Simulation summary

Y₄ZrRuRhN in C2, no. 5 by r2SCAN meta-GGA => energy of formation -0.85 eV per atom
(221)-oriented ZnAl₃ surface in Pm-3m, no. 221 by r2SCAN meta-GGA => work function 4.09 eV
AgAuSe₂ in C2/m, no. 12 by r2SCAN+rVV10 => net moment 0.00 μB per atom
ScInN₂ in P-6m2, no. 187, temperature: 300 by Boltzmann equation in r2SCAN => mean lattice thermal conductivity at 300 K by the Boltzmann equation in r2SCAN 30.61 W/(m K), lattice thermal conductivity in its worst direction at 300 K by the Boltzmann equation in r2SCAN 26.97 W/(m K), ratio of the best direction's lattice thermal conductivity to the worst's at 300 K by the Boltzmann equation in r2SCAN 1.40, mean width of the phonons, as a share of their frequency, in r2SCAN at 300 K 2.0 %, share of the lattice thermal conductivity that is tunnelling between modes at 300 K by the Boltzmann equation in r2SCAN 0.57 %
Si16C17 in P31m by r2SCAN meta-GGA => energy of formation -0.24 eV per atom
SmPd₅Cu₄ in Cmmm, no. 65 by r2SCAN meta-GGA => resistivity at 300 K 11.1 μΩ cm
BaRe₂Si₂ in Fddd, no. 70 by r2SCAN meta-GGA => energy of formation -0.10 eV per atom
LiCa₃Al₆O₁₂ in P6₃mc, no. 186 by r2SCAN, at 300 K with vibrations => volume at 300 K with vibrations by r2SCAN 17.26 Å³ per atom
NaLiN₂ in Pnma, no. 62 by r2SCAN meta-GGA => shear modulus 32 GPa, Young's modulus 79 GPa
imiterite Ag₂HgS₂ by r2SCAN meta-GGA => volume 20.8 Å³ per atom [measured: volume 20.34 Å³/atom (diffraction)]
Ta₂Zn₃Al₁₄Ge in R-3m, no. 166 by r2SCAN meta-GGA => bulk modulus 104 GPa
CuBe₂BS₄ in P-42m, no. 111 by r2SCAN meta-GGA => calculated least direct gap 2.07 eV
B21O24N5 in P312 by HSE06 hybrid DFT => calculated least direct gap 6.43 eV, density 0.87 g/cm³, energy above competing phases 38 meV/atom
RbGdHf2O6 in Cmc21 by r2SCAN meta-GGA => largest atomic moment 6.90 μB, magnetisation 0.00 T, lead of parallel spins over the best other order -1 meV per magnetic atom
Mg₂AsH in I-42d, no. 122 by r2SCAN meta-GGA => energy of formation -0.27 eV per atom
BeS₂ in Pa-3, no. 205 by TASK => calculated excess of the least direct gap over the band gap in TASK 0.00 eV
NaLuF₄ in P-3, no. 147 by r2SCAN meta-GGA => shear modulus 47 GPa, Young's modulus 119 GPa
Ag₂AuPSe₄ in Pmn2₁, no. 31 by r2SCAN meta-GGA => net moment 0.00 μB per atom
Cu₅ZnTi₄Ta₄O₂₄ in P222, no. 16 by r2SCAN+U => shear modulus 113 GPa, Young's modulus 290 GPa
Sc3N2S in P63/mmc by r2SCAN meta-GGA => bulk modulus 166 GPa
FeSi-type RuSi in P213 by r2SCAN meta-GGA => volume 13.0 Å³ per atom
Mg3InB2 in P3m1 by r2SCAN meta-GGA => energy of formation -0.10 eV per atom
BiCuS₂ in Pnma, no. 62 by HSE06+D3 => calculated least direct gap 1.67 eV, density 6.69 g/cm³, energy above competing phases 6 meV/atom [measured: band gap 1.65 eV (approximate value), density 6.38 g/cm³ (emplectite, 298 K, specific gravity)]
PbTi3O7 in P21/m, (101) surface by r2SCAN meta-GGA => surface energy 0.72 J/m²